Computed values

Task: estimate the DFT (PBEsol) result for AuCsSe₂ [P4/mbm] (under an applied pressure of 1.5 GPa).
Answer: directional harmonic mean hole mass ⟨1/mh*⟩⁻¹ 0.841 m0

Task: estimate the DFT (PBEsol) result for AlRh₃Ce₂ [R3̄m] (keeping the La₂Rh₃Al lattice).
Answer: isotropic aggregate VS 1.988 km/s and Debye temperature from elastic wave velocities 251.1 K

Q: What does r²SCAN+rVV10 give for C₄Cl₃CoO₄Si [R3] (uniaxial strain ε = +0.75% along [112̄0])?
A: The effective mass of electrons is 6.68 m0.

When WO3 (P21/c) is measured, the smallest direct gap is 3.5 eV (direct optical gap, photoelectrochemical).
Task: estimate the HSE06 hybrid DFT result for tetragonal tungstic oxide [P4/ncc] (remark: doubtful: the cell's symmetry or starting geometry may have kept it from a lower structure).
Answer: calculated Eg (direct) 1.699 eV and median of the energy distribution of optical transitions 5.757 eV

Q: What does r²SCANh give for CuLiMgGeSTe₃ [P1]?
A: The calculated Eg (direct) is 1.509 eV and the median of the energy distribution of optical transitions is 5.033 eV.

Q: What does EAM (force field) give for Ni₇Ti₂ [Fmmm]?
A: The cell volume per atom is 12.3 A^3/atom.

Task: estimate the HSE03 result for Ag₇Cu₂ [P3̄1m] (under an applied pressure of 3 GPa).
Answer: DOS near EF (about ±0.2 eV) 0.213 states/eV per atom

Q: What does vdW-DF-cx give for Al₂Mg₆Sr [P4/mmm] (+1.5% biaxial strain in (001), no Poisson relaxation) (remark: doubtful)?
A: The DOS near EF (about ±0.2 eV) is 0.393 states/eV per atom.

Task: estimate the HSE06 hybrid DFT result for Mo₅Ti₂ [C2/m].
Answer: DOS near EF (about ±0.2 eV) 0.607 states/eV per atom

Q: What does DFT-LDA give for HfAgScS₄ [Imma]?
A: The directional harmonic mean hole mass ⟨1/mh*⟩⁻¹ is 0.341 m0.

Task: estimate the LDA+SOC result for La₂GeBr₂ [P3̄m1] (keeping the La₂SiBr₂ lattice).
Answer: calculated Eg (direct) 0.272 eV

Q: What does DD-r²SCANH give for ordered AlP₀.₆₂₅Sb₀.₃₇₅ [Amm2]?
A: The calculated Eg (direct) is 1.596 eV.

Task: estimate the TASK result for CH₄N₂Te [P2₁2₁2].
Answer: effective mass of electrons 1.22 m0

Q: What does rSCAN give for Cr₃S₄ [R3̄]?
A: The DOS near EF (about ±0.4 eV) is 0.646 states/eV per atom.

Q: What does SevenNet-l3i5 (machine-learned potential) give for Ba2MnGa2O6 [R-3m] (remark: without LO-TO splitting)?
A: The highest Γ-point phonon frequency is 712 cm^-1.

Experiment gives unstrained TaB2 (P6/mmm) a volume of 8.93 Å³/atom (diffraction).
Task: estimate the r2SCAN meta-GGA result for AlB2-type TaB2 [P6/mmm] (+1.5% biaxial strain in the (10-10) plane).
Answer: cell volume per atom 9.3 A^3/atom

Task: estimate the r2SCAN meta-GGA result for beta-MgMoO4 [C2/m] (+4.5% uniaxial strain along [100], other dimensions held).
Answer: strain energy per atom 11.83 meV per atom and uniaxial stress (tension positive) 6.456 GPa

Q: What does HSE06 hybrid DFT give for TaNi5 [F-43m]?
A: The calculated bandgap energy is 0.00 eV.

Q: What does HSE06 hybrid DFT give for ordered Ga₀.₃₇₅Al₀.₆₂₅P₀.₁₂₅As₀.₈₇₅ [Pm]?
A: The onset of the high-absorption region (α ≥ 10/μm) is 3.113 eV, the 589 nm reflectivity is 27.89 %, the optical constant n at 589 nm is 3.238, the extinction coefficient κ (λ = 589 nm) is 0.015, the optical constant n at 193 nm is 1.934 and the extinction coefficient κ (λ = 193 nm) is 2.982.

Q: What does r2SCAN meta-GGA give for Ni₄Ir₃W [I4/mmm]?
A: The DOS near EF (about ±0.2 eV) is 0.927 states/eV per atom.

Q: What does MACE-MPA-0 (machine-learned potential) give for IrBa₄Se₆ [R3̄c]?
A: The cell volume per atom is 31.8 A^3/atom.

Task: estimate the HSE06 hybrid DFT result for Ba2Ti13O22 [Cmce].
Answer: calculated bandgap energy 0.00 eV

Task: estimate the r2SCAN meta-GGA result for Fe6Al2GaB6 [C2/m] (remark: doubtful: it includes the strain energy of another functional's geometry).
Answer: enthalpy of formation -0.23 eV atom⁻¹

Q: What does MVS give for In2B2NAs3 [Amm2] (at 6 GPa)?
A: The calculated bandgap energy is 0.00 eV.

Task: estimate the HSE06 hybrid DFT result for PbGe3 [P-4m2] (+1% biaxial strain in the (110) plane, other dimensions held).
Answer: DOS near EF (about ±0.2 eV) 0.049 states/eV per atom

Task: estimate the r2SCAN meta-GGA result for ordered MgSn₀.₅Si₀.₅N₂ [I4̄2m].
Answer: median of the energy distribution of optical transitions 7.676 eV

Q: What does PET-OMat-S (machine-learned potential) give for ZnCo₃Mn₅Nb₃ [P3m1] (uniaxial strain ε = +1.5% along [0001])?
A: The strain energy per atom is 2.113 meV per atom and the uniaxial stress (tension positive) is 3.430 GPa.

Q: What does SevenNet-0 (machine-learned potential) give for NiOsY₂Ge₄ [Amm2] (remark: doubtful: it relaxed to a cell whose proportions differ from the given one's by over 8%)?
A: The enthalpy of formation is -0.62 eV atom⁻¹.

Task: estimate the rev-vdW-DF2 result for ordered LiMg₀.₅Cd₀.₅F₃ [P4/mmm].
Answer: effective mass of electrons 0.58 m0

Q: What does DFT (PBEsol) give for Mn2CuPd6 [Fmmm]?
A: The cell volume per atom is 14.0 A^3/atom.

Q: What does PET-OMat-S (machine-learned potential) give for GaNiHf₄N₂ [P6̄m2]?
A: The shear modulus (VRH average) is 85.71 GPa, the Hill Young's modulus EH is 218.8 GPa, the elastic modulus C11 is 270.8 GPa, the elastic modulus C12 is 105.0 GPa, the elastic modulus C13 is 112.5 GPa and the elastic modulus C33 is 264.5 GPa.

Q: What does PET-OMAD-S+D3(BJ) (machine-learned potential) give for ordered In₀.₅Ga₀.₅S₀.₂₅Se₀.₇₅ [Pm]?
A: The lowest optical phonon frequency at Γ (imaginary shown as negative) is 44.84 cm^-1.